First-principles data

crystal, symmetry, system, experiment, method, calculated smallest direct gap [eV]
zinc blende CdTe, F-43m, "[111] axis strained by -3%, remaining dimensions unchanged", "unstrained CdTe (zinc blende, F-43m): band gap = 1.47 eV (298 K)", PBE0, 2.139
ZnSiN2, P3m1, -, -, GW (G0W0 from PBE), 1.973
B2NP, P3m1, +3.6% shear strain between [11-20] and [1-100], -, GFN1-xTB (tight binding), 0.831
cubic BN, -, +1.5% uniaxial strain parallel to [110], "BN (hexagonal layered, P63/mmc): smallest direct gap = 6.36 eV (film, 300 K, photocurrent excitation spectroscopy)", PBEsol+D3(BJ), 8.479